formula; symmetry; case; functional; result; experiment
LuHfAu₄; P4/mmm; -; linear response in PBEsol; electron-phonon coupling constant 0.18; -
KGeBrF₂; P2₁; -; r2SCAN+rVV10; "frequency of the highest optical mode at q = 0 neglecting LO–TO splitting 545 cm-1; Raman scattering efficiency of the strongest peak in the 120–400 cm⁻¹ range 49.6 10⁻⁹ per cm and steradian; total Raman scattering efficiency in the 120–400 cm⁻¹ range (excluding LO modes) 149.0 10⁻⁹ per cm and steradian; integrated intensity of the strongest Raman peak between 120 and 400 cm⁻¹ relative to the whole spectrum 12 %"; -
Li₅Pb₂; R3̄m; -; r2SCAN; magnetization M 0.00 Bohr magnetons per atom; -
AgCa₂LaS₄; Cmmm; -; HSE06; calculated VBM–CBM gap 2.83 eV; -
Zn₃SiO₅; P1; -; HSE06; "calculated Eg (direct) 3.86 eV; ρ_calc 4.45 g/cc"; -
pyrargyrite (silver orthothioantimonite); -; -; r2SCAN; magnetization M 0.00 Bohr magnetons per atom; -
LiPt3Zn2H; P4/mmm; -; PBEsol; intrinsic resistivity at 300 K 4.1 μΩ·cm; -
Cs₂LiInF₆; Fm3̄m; -; r2SCAN; E_f -3.00 eV per atom; -
LuPd₂Cd; Fm3̄m; -; r2SCAN; E_f -0.77 eV per atom; -
CuBeP; F4̄3m; -; HSE06; calculated VBM–CBM gap 1.39 eV; -
Hg₈Sb₃O₄F₁₅; P1; -; r2SCAN; calculated Kane energy at the minimum direct band gap 2.17 eV; -
Si₂AsH; Pnma; -; r2SCAN+D4; V/N 18.8 Å³ per atom; -
RbLiTe; P4/nmm; -; DD-r2SCANH with spin-orbit coupling; calculated VBM–CBM gap 3.73 eV; -
Hf2Ge2Te5Se; Cm; gap: G0W0, wavelength: 1064, thickness: 500; r2SCAN+rVV10; calculated Kane energy at the minimum direct band gap 0.01 eV; -
calcium pyroniobate (Ca₂Nb₂O₇); Cc; -; r2SCAN; V/N 12.9 Å³ per atom; Ca2Nb2O7 (Pna21): volume = 12.72 Å³/atom (diffraction)
LiAs; P212121; -; r2SCAN; "high-frequency dielectric constant ε∞ 10.78; lowest Γ-point optical vibrational wavenumber 46 cm-1; top of the phonon spectrum at Γ with the LO–TO correction applied 365 cm-1"; -
TaO(AsO₄); Pnma; -; r2SCAN; magnetization M 0.00 Bohr magnetons per atom; -
K2PbSnO3; P21; -; a switching path (energies and Berry phases in r2SCAN); theoretical polarization switching field 24.6 MV/cm; -
CoIrP; F4̄3m; -; r2SCAN; intrinsic resistivity at 300 K 4.7 μΩ·cm; -
SrPdP; P6₃/mmc; -; r2SCAN+rVV10, for the best-conducting or the mean polarisation; ħω_p of the lowest plasmon (most conductive polarisation or polarisation average) 3.49 eV; -
Nb₂Sb₃S₄Cl; P6̄m2; -; r2SCAN, from the optical spectrum; plasma frequency of the Drude term 5.38 eV; -
KScTe2; R-3m; -; r2SCAN+rVV10; static k value 13.8; -
KMo₃Se₃; P6₃/m; -; r2SCAN+rVV10; E_f -0.83 eV per atom; -
Zr₃CTe; Cmcm; -; r2SCAN; "energy width of the hyperbolic regime 0.00 eV; chroma C* 8; CIE 1976 lightness (L*) 75; a* value 3; yellowness (b*) 8; smallest principal plasma frequency ħω_p 2.00 eV"; -